Calculated properties

kesterite-type CZTS, +2.4% biaxial strain parallel to (001), zero out-of-plane strain
functional: revPBE0
computed energy gap: 1.9 eV

BaSr7Ge16 (space group Pm), on the lattice of BaSr7Si16
functional: HSE06
computed energy gap: 0.5 eV

YZrN2 (space group P4/mmm)
functional: vdW-DF-cx
computed energy gap: 0.0 eV

Ru$_2$Ni (space group P$\bar{6}$2m)
functional: LDA
computed energy gap: 0.0 eV

CaLaZn$_2$As$_2$ (space group P$\bar{3}$m1)
functional: HSE06
computed energy gap: 0.0 eV

ZnCdSn$_2$P$_3$As (space group P1), under biaxial strain of +1% in the (001) plane
functional: HSE06
computed energy gap: 1.1 eV

Hf3ZrSe8 (space group P-3m1), at 4 GPa
functional: PBE0-1/3
computed energy gap: 1.6 eV

InGaPSb (space group Pmm2), uniaxially strained by +3% along [100], zero transverse strain
functional: AM05
computed energy gap: 0.0 eV

cubic niobium-tin, -1.6% uniaxial deformation along [001]
functional: r2SCAN-L
computed energy gap: 0.0 eV
expt.: unstrained Nb3Sn (A15, Pm-3n): band gap = 0 eV (a metal, no gap)

FrLi$_3$S$_2$ (space group P$\bar{3}$m1), +2% biaxial strain parallel to (10$\bar{1}$0), zero out-of-plane strain
functional: PBEsol
computed energy gap: 2.4 eV

Pd$_2$Cu$_3$In (space group P$\bar{6}$2m), lattice fixed to that of Au$_2$Cu$_3$In
functional: HSE06
computed energy gap: 0.0 eV

Hf$_2$GaO (space group P6$_3$/mmc)
functional: r2SCAN-L
computed energy gap: 0.0 eV

barium fluoride (space group P$\bar{6}$2m)
functional: optB88-vdW
computed energy gap: 6.4 eV
expt.: BaF2 (Fm-3m): band gap = 10.5 eV

VIr$_2$Zn (space group P4/mmm)
functional: LDA
computed energy gap: 0.0 eV

K2Li4LaAcAs4 (space group No. 12)
functional: HSE06
computed energy gap: 1.5 eV

Cs$_2$Al$_2$P$_2$S (space group C2/m), +2% biaxial strain parallel to (001), zero out-of-plane strain
functional: SCAN
computed energy gap: 2.2 eV

Mg$_5$Ag (space group R32)
functional: HSE06
computed energy gap: 0.0 eV

KRhS2 (space group P-3m1)
functional: HSE06
computed energy gap: 2.3 eV

r-boron nitride (space group R3m), +3% uniaxial deformation along [11$\bar{2}$0]
functional: TPSSh
computed energy gap: 4.9 eV
expt.: unstrained BN (3-layer polytype, R3m): optical gap = 5.95 eV (8 K, micro-photoluminescence)

Mg$_4$ZnO$_5$ (space group Immm), under biaxial strain of -2% in the (010) plane
functional: HSE06
computed energy gap: 5.5 eV

BiSeBr (space group R3m)
functional: SOGGA
computed energy gap: 1.2 eV
expt.: BiSeBr (Pnma): optical gap = 1.54 eV (light polarised E perpendicular to c)

ScSbO$_4$ (space group Cmmm)
functional: HSE06
computed energy gap: 3.4 eV

BiSbIn$_2$O$_6$ (space group Pmn2$_1$), +1% uniaxial deformation along [001]
functional: SCAN+rVV10
computed energy gap: 2.3 eV

AgAuSn$_4$ (space group P4/mmm)
functional: PBEsol
computed energy gap: 0.0 eV